{"formula": "GaNaSTe", "sg": "No. 164", "xc": "rVV10", "remark": "without LO-TO splitting", "maximum zone-center phonon frequency (no LO-TO splitting) [cm-1]": 298}
{"formula": "CGe3Si2", "sg": "No. 44", "case": "+2.25% shear, axes [010] and [100]", "xc": "TPSS", "mean density of states in a window of roughly ±0.2 eV centred on E_F [states/eV per atom]": 0.039}
{"formula": "CPb5Si2", "sg": "No. 156", "xc": "DFT (r2SCAN)", "remark": "without LO-TO splitting", "maximum zone-center phonon frequency (no LO-TO splitting) [cm-1]": 879}
{"formula": "BrCs2IK2O", "sg": "No. 107", "xc": "r2SCAN+D3(BJ)-ATM", "enthalpy of formation [eV per atom]": -1.7}
{"formula": "Ir2CuAl", "sg": "P4/mmm", "xc": "AM05", "lowest optical phonon frequency at Γ (imaginary shown as negative) [cm-1]": 73.32}
{"formula": "Ba4Po3S", "sg": "Pm-3m", "xc": "PBEsol+SOC", "enthalpy of formation [eV per atom]": -1.5}
{"formula": "Cd3Se2Te2Zn", "sg": "No. 38", "xc": "PET-OMAD-S (machine-learned potential)", "incompressibility [GPa]": 47}
{"formula": "CoCuNi2", "sg": "No. 10", "xc": "DFT (r2SCAN)", "atomic volume [Å³/atom]": 11}
{"formula": "AlAs2Ga4Sb3", "sg": "No. 44", "xc": "MACE-MPA-0 (machine-learned potential)", "lowest optical phonon frequency at Γ (imaginary shown as negative) [cm-1]": 46.22}
{"formula": "As4BrKO6", "sg": "No. 191", "case": "constrained to the KAs4O6Cl lattice", "xc": "r2SCAN0", "theoretical energy band gap [eV]": 5.3}
{"formula": "TiW2CN2", "sg": "P3m1", "xc": "hybrid DFT (HSE06)", "enthalpy of formation [eV per atom]": -0.6}
{"formula": "Ga4SeTe3", "sg": "No. 6", "case": "+4.5% shear, axes [100] and [010]", "xc": "rVV10", "remark": "doubtful: the gap is so narrow that the bands may be crossed or inverted", "theoretical minimum direct band gap [eV]": 0.215}
{"formula": "B2CoN2NiY2", "sg": "No. 115", "xc": "DFT (PBEsol)", "remark": "without LO-TO splitting", "maximum zone-center phonon frequency (no LO-TO splitting) [cm-1]": 984}
{"formula": "AsGa3Sb2", "sg": "No. 186", "xc": "DFT (PBEsol)", "remark": "without LO-TO splitting", "maximum zone-center phonon frequency (no LO-TO splitting) [cm-1]": 246}
{"formula": "OsFeP4", "sg": "P2/m", "xc": "DFT (PBEsol)", "atomic volume [Å³/atom]": 13}
{"formula": "CuIn5S4Se4", "sg": "No. 111", "xc": "PET-OMat-S (machine-learned potential)", "incompressibility [GPa]": 28}
{"formula": "BiFeO3", "sg": "No. 6", "xc": "HSEsol", "remark": "not the ground state", "atomic volume [Å³/atom]": 13, "experimental value": "BiFeO3 (R3c): volume 12.36 Å³/atom (296 K, diffraction)"}
{"formula": "Br3ISr2", "sg": "No. 115", "xc": "hybrid DFT (HSE06)", "theoretical energy band gap [eV]": 4.7}
{"formula": "Pb2Sn2Te3Se", "sg": "Cm", "xc": "PET-OMAD-S (machine-learned potential)", "arithmetic mean of the Voigt and Reuss shear moduli [GPa]": 21.56, "Young's modulus (Voigt–Reuss–Hill average) [GPa]": 55.04, "maximum zone-centre vibrational frequency of the computational cell [cm-1]": 118.4, "Hill-averaged Poisson ratio": 0.277, "longitudinal wave velocity of the polycrystalline aggregate [km/s]": 3.057, "shear sound speed (polycrystalline) [km/s]": 1.699}
{"formula": "Cu2GeHgS2Te2", "sg": "No. 5", "case": "-1% (010) biaxial strain", "xc": "hybrid DFT (HSE06)", "theoretical energy band gap [eV]": 0.7}
{"formula": "BaCuIrNi", "sg": "No. 160", "xc": "hybrid DFT (HSE06)", "lowest optical phonon frequency at Γ (imaginary shown as negative) [cm-1]": 45.90}
{"formula": "O2SSrZr", "sg": "No. 99", "xc": "rSCAN", "m_e* [m_0]": 0.52}
{"formula": "CdS3Zn2", "sg": "No. 119", "xc": "DFT (PBEsol)", "lattice parameter a [Å]": 3.879, "cell length c [Å]": 16.71, "density [g/cm^3]": 4.481, "mean nearest-neighbor separation [Å]": 2.360}
{"formula": "Zr6C2N", "sg": "P-31m", "xc": "hybrid DFT (HSE06)", "mean density of states in a window of roughly ±0.2 eV centred on E_F [states/eV per atom]": 0.634}